Computed values

When an ultrathin sheet of PbSn$_{3}$O$_{4}$ (uniaxial strain ε$_{xx}$ = +1.2%, x ∥ shortest lattice vector) is calculated with PET-OMat-S+D3(BJ) (machine-learned potential), the energy relative to the unstrained cell is 0.208 meV/atom and the uniaxial stress, positive in tension is 0.138 N/m. We ran DFT (PBE) on HfCoNiSi2 (I-4m2) (+2.25% shear strain between [100] and [001]) and found that its density of states within about 0.2 eV of the Fermi level is 0.525 states/eV per atom, its spin polarisation near the Fermi level is 2.17 %, its largest spin moment on one atom is 0.611 μB, its energy relative to the unstrained cell is 2.201 meV/atom and its shear stress is 2.302 GPa. We ran DFT (PBE) on rhombohedral LaLuAl$_{2}$O$_{6}$ (R32) and found that its volume is 10.8 Å³/atom. When BaAl2TiO6 (I-42m) is calculated with RPBE, the electron effective mass is 1.65 m_e. When tetragonal CaSrZr$_{2}$O$_{6}$ (P4/mmm) is calculated with DFT (PBEsol), the volume is 14.0 Å³/atom. In the lab, unstrained SnO (P4/nmm) shows a volume of 17.48 Å³/atom (diffraction). When orthorhombic SnO (Pmn2$_{1}$) (+1% uniaxial deformation along [001]) is calculated with PBEsol+D3(BJ) (remark: doubtful: it relaxed to a cell whose proportions differ from the given one's by over 8%), the volume is 16.4 Å³/atom. When Ta4Co7Ag (C2/m) is calculated with revPBE, the density of states within about 0.4 eV of the Fermi level is 1.447 states/eV per atom. We ran DFT (r2SCAN) on orthorhombic TiSi (Cmmm) and found that its volume is 14.4 Å³/atom. We ran PET-OMat-S (machine-learned potential) on rhombohedral In$_{4}$PAs$_{3}$ (R3m) and found that its lowest optical phonon at the zone centre (negative if imaginary) is 36.14 cm⁻¹. When InGa2Al3N6 (Pm) is calculated with MACE-MPA-0 (machine-learned potential), the formation energy is -0.86 eV/atom. We ran MACE-MPA-0 (machine-learned potential) on tetragonal KLaNb$_{2}$O$_{6}$ (P4/mmm) (remark: without LO-TO splitting) and found that its highest zone-center phonon is 560 cm-1. When orthorhombic ZrTi$_{7}$Si$_{8}$ (Pmmm) is calculated with DFT (PBEsol), the density is 4.631 g/cm³, the mean distance to the nearest neighbour is 2.628 Å, the lattice constant a is 3.652 Å, the lattice constant b is 7.626 Å, the lattice constant c is 8.381 Å and the mean distance from the Zr site to its 12 nearest neighbours is 2.806 Å. When orthorhombic Zr$_{2}$Ti$_{2}$NbN$_{5}$ (Immm) (P = 16 GPa) is calculated with DFT (PBEsol), the density of states within about 0.2 eV of the Fermi level is 0.377 states/eV per atom. We ran DFT (PBE) on monoclinic Pd$_{5}$Cu$_{2}$ (C2/m) (under +5.4% shear between [100] and [010]) and found that its density of states within about 0.2 eV of the Fermi level is 1.242 states/eV per atom, its energy relative to the unstrained cell is 10.23 meV/atom and its shear stress is 4.202 GPa. When ZnSiN2 (R3m) (+2.4% biaxial strain in the (0001) plane) is calculated with DFT (PBEsol), the lowest optical phonon at the zone centre (negative if imaginary) is 166.0 cm⁻¹. We ran DFT (PBEsol) on tetragonal Pb$_{5}$STe$_{4}$ (I4/mmm) (+1% (001) biaxial strain) and found that its computed band gap is 0.36 eV.